Zn2Al2Se5 (space group P21) by HSEsol → theoretical band gap 2.88 eV
Sn(SeO4)2 (space group P-3) by HSEsol → energy of formation -0.86 eV/atom
cubic sodium bismuth sulfide (space group Fd3̄m, No. 227) by r2SCAN → net moment 0.00 μB/atom
monoclinic As23 Mo1 Se24 Te12 (space group Pm, No. 6) by vdW-DF-cx (remark: the magnetic order is undecided) → largest atomic moment 1.69 μB, magnetisation 0.02 T, size of the spin polarisation at Fermi level 37 %
cubic Be13 Ca1 (space group Fm3̄c, No. 226) by r2SCAN → density 1.94 g/cm³, cohesive energy 3.78 eV/atom, states at Fermi level 0.105 per eV per atom; vs observed: density 1.904 g/cm³ (X-ray density)
skippenite (Bi2TeSe2) (space group R-3m) by r2SCAN → bulk modulus 23 GPa
CdPtW3Se12 (space group P312) by HSE06+D3 → net moment 0.00 μB/atom
monoclinic Ba4 H6 Lu3 Na1 O6 (space group P2₁/c, No. 14) by an estimate of Ce³⁺'s light (r²SCAN+U ΔSCF and a learned potential's force constants, scaled to measurement) → estimated energy of Ce³⁺'s 5d-4f emission 0.93 eV
Ru3Ge4As3 (space group Im-3m), (211) surface by r2SCAN (remark: on (211), with the saddle 0.39 eV below the gas) → barrier to splitting gaseous H2 in r2SCAN 0 eV
cubic Fe1 Ni1 Ru3 Te4 Zr4 (space group P4̄3m, No. 215) by r²SCAN+rVV10 → net moment 0.00 μB/atom
tetragonal Ba2 O3 Sb1 Sc1 (space group P4/nmm, No. 129) by r²SCAN+rVV10 → energy of formation -2.80 eV/atom
A15 V3Si (space group Pm-3n), (100) surface by PET-MAD → adsorption energy of whole CH4 by a learned potential, which relaxed the structures -0.48 eV
monoclinic Al1 Li1 Nb2 O12 Ta2 (space group C2/m, No. 12) by r2SCAN → density 6.48 g/cm³, energy above competing phases 35 meV/atom, cohesive energy 6.76 eV/atom
tetragonal Bi2 Ni2 O4 Th1 Y2 (space group I4/mmm, No. 139) by r²SCAN+rVV10 (remark: the magnetic order is undecided) → largest atomic moment 0.62 μB, magnetisation 0.09 T, size of the spin polarisation at Fermi level 41 %, lead of parallel spins over the best other order 0.0 meV per magnetic atom
trigonal Co3 Pd2 Ru1 (0001) (space group P3̄m1, No. 164) by r2SCAN → adsorption energy of whole H2O in r2SCAN -0.49 eV
rhombohedral Ge8 Mn9 Pd10 (011̄2) (space group R3m, No. 160) by r2SCAN → surface energy 1.24 J/m2